First-principles data

| Crystal | Symmetry | System | Functional | Remark | Result | measured |
|---|---|---|---|---|---|---|
| orthorhombic indium gallium aluminum phosphide (In2Ga4AlP7) | Imm2 | ε_[100] = +1%, uniaxial | hybrid DFT (HSE06) | - | calculated band gap E_g 1.97 eV | - |
| monoclinic SnHf2S4TeSe | Cm | [100]–[010] shear strain: +2.25% | rev-vdW-DF2 | - | calculated band gap E_g 0.00 eV | - |
| tetragonal Zn2La2PSbO2 | P4mm | +3% [100] uniaxial strain, lateral dimensions fixed | GAM | doubtful | frequency of the lowest Γ-point optical mode (negative values denote imaginary frequencies) 26.80 cm-1 | - |
| Hg4ZnS4Se | R3m | - | DFT-LDA | - | V/N 23.7 Å³ per atom | - |
| cubic Ta3Ni intermetallic | Pm-3n | fixed V3Ni cell | MS-B86bl | - | total magnetic moment per atom 0.00 μB/atom | - |
| tetragonal ZnAgAsSe4 | I-4 | - | DFT (r2SCAN) | doubtful | directional harmonic mean hole mass ⟨1/m_h*⟩⁻¹ 0.296 m_e | - |
| hexagonal copper zinc aluminum silicide (Cu2Zn4AlSi) | P-6m2 | fixed Pt2Zn4AlSi cell | TASK | - | density of states within about 0.2 eV of the Fermi energy 0.257 states/eV per atom | - |
| tetragonal BaAuGa3 intermetallic | I4mm | - | hybrid DFT (HSE06) | - | second-order elastic constant C33 85.48 GPa; second-order elastic constant C44 37.13 GPa; polycrystalline Poisson's ratio ν (Hill average) 0.290; aggregate compressional wave velocity V_P 3.506 km/s; v_t (polycrystal) 1.905 km/s; elastic-constant Debye temperature T_D 223.2 K | - |
| orthorhombic hafnium oxide (HfO2) | Pca2_1 | - | DFT-LDA | - | V/N 10.6 Å³ per atom | HfO2 (P21/c): volume = 11.53 Å³/atom (diffraction) |
| orthorhombic AuCuAl intermetallic | Ama2 | - | DFT (r2SCAN) | - | V/N 14.3 Å³ per atom | - |
| tetragonal cadmium tin selenide (Cd3SnSe4) | I-42m | ε_[100] = +1%, uniaxial | hybrid DFT (HSE06) | without LO-TO splitting | highest Γ-point phonon frequency 171 cm-1 | - |
| rhombohedral lithium scandium tin oxide (LiScSn2O6) | R3 | ε_[0001] = +2.4%, uniaxial | ωB97X | - | V/N 11.8 Å³ per atom | - |